Simulation summary

SevenNet-l3i5 (machine-learned potential) run on monoclinic K2NaS6Yb3 in C2/m, monoclinic finished: V/N = 26.1 Å³ per atom
r2SCAN run on tetragonal FeGe2Sc2Zn4 in I4/mmm, tetragonal finished: V/N = 16.9 Å³ per atom
PBEsol run on monoclinic HfS12Sn4Zr3 in Pm, monoclinic finished: V/N = 23.0 Å³ per atom
r2SCAN+D3(BJ) run on monoclinic Mo3S2Se4 in Cm, monoclinic, +0.75% biaxial strain in the (001) plane finished: V/N = 19.8 Å³ per atom
r2SCAN+D3(BJ) run on trigonal Al3Ga5Se5Te3 in P3m1, trigonal, at 0.5 GPa finished: V/N = 26.4 Å³ per atom
PBEsol run on tetragonal BaLa5Se8 in I-4, tetragonal finished: V/N = 26.4 Å³ per atom
HSE06+D3 run on monoclinic C4H9N5 in C2/c, monoclinic, -1% biaxial strain in the (001) plane finished: V/N = 8.5 Å³ per atom; vs observed: unstrained C4H9N5 (C2/c): volume = 8.69 Å³/atom (150 K, diffraction)
r2SCAN run on monoclinic CuHg2InS4 in Cm, monoclinic, -1.2% biaxial strain in the (100) plane finished: V/N = 23.2 Å³ per atom
PBEsol run on rhombohedral BaBiF6 in R-3m, rhombohedral, at 2 GPa finished: V/N = 15.5 Å³ per atom
PBEsol run on cubic PtV3 in Pm-3m, cubic finished: V/N = 13.6 Å³ per atom; vs observed: volume = 15.04 Å³/atom (diffraction)
PBEsol run on Cd5S3SeTe in R3m, at 8 GPa finished: V/N = 19.8 Å³ per atom
rev-vdW-DF2 run on C6H14N8NiO2 in P21/c finished: V/N = 8.8 Å³ per atom; vs observed: volume = 8.97 Å³/atom (100 K, diffraction)
HSE06+D3 run on tetragonal Ga5H9 in I4mm, tetragonal, at 2 GPa finished: V/N = 14.1 Å³ per atom
PET-OMAD-S (machine-learned potential) run on wurtzite CdS in P63mc, +0.5% uniaxial strain along [1-100] finished: V/N = 24.8 Å³ per atom; vs observed: unstrained CdS (P63mc): volume = 25.12 Å³/atom (diffraction)
PET-OMat-S (machine-learned potential) run on hexagonal GaPt2 in P63/mmc, hexagonal finished: V/N = 15.4 Å³ per atom; vs observed: GaPt2 (Pmma): volume = 14.67 Å³/atom (diffraction)
r2SCAN run on tetragonal AgNbO4Rb2 in I-42m, tetragonal finished: V/N = 20.6 Å³ per atom
PBEsol run on orthorhombic NiPt5 in Cmmm, orthorhombic finished: V/N = 14.3 Å³ per atom
SevenNet-l3i5 (machine-learned potential) run on tetragonal O5PbSr4 in I4/mmm, tetragonal finished: V/N = 17.8 Å³ per atom
r2SCAN+D3(BJ) run on orthorhombic F6NO2Sb in Cmmm, orthorhombic, at 8 GPa finished: V/N = 10.8 Å³ per atom
HSE06+D3(BJ) run on trigonal Nb2Pd3S8 in P-3m1, trigonal finished: V/N = 22.7 Å³ per atom
PET-MAD-S 1.6 (machine-learned potential) run on trigonal CSi2Sn9 in P3m1, trigonal, -2.4% uniaxial strain along [1-100] finished: V/N = 29.0 Å³ per atom
LDA run on tetragonal BaFScTe2 in P4/mmm, tetragonal finished: V/N = 26.5 Å³ per atom
CHGNet 0.3.0+D3(BJ) (machine-learned potential) run on orthorhombic GeO4Sn in Cmmm, orthorhombic, +2.4% biaxial strain in the (100) plane finished: V/N = 11.3 Å³ per atom
vdW-DF3-opt1 run on tetragonal Sb3Sc2Y in I4/mmm, tetragonal finished: V/N = 26.1 Å³ per atom
r2SCAN run on La2SbO2 in I4/mmm finished: V/N = 23.0 Å³ per atom
PBEsol run on hexagonal CoSn8 in P-62m, hexagonal finished: V/N = 24.4 Å³ per atom
PET-OMat-S+D3(BJ) (machine-learned potential) run on orthorhombic C2HgN2O2 in Cmce, orthorhombic, at 4.5 GPa finished: V/N = 13.0 Å³ per atom
r2SCAN run on tetragonal CdNRhSr2 in P4/mmm, tetragonal, +1% uniaxial strain along [001] finished: V/N = 23.0 Å³ per atom
r2SCAN run on TiBiO3 in Pm-3m finished: V/N = 12.3 Å³ per atom
r2SCAN run on orthorhombic CdSeTeZn in Pmm2, orthorhombic finished: V/N = 28.5 Å³ per atom
PET-MAD-S 1.6+D3(BJ) (machine-learned potential) run on SnPt2Se6 in C2/m finished: V/N = 23.4 Å³ per atom
GFN1-xTB (tight binding) run on Si in Ia-3 finished: V/N = 20.2 Å³ per atom; vs observed: volume = 18.26 Å³/atom (diffraction)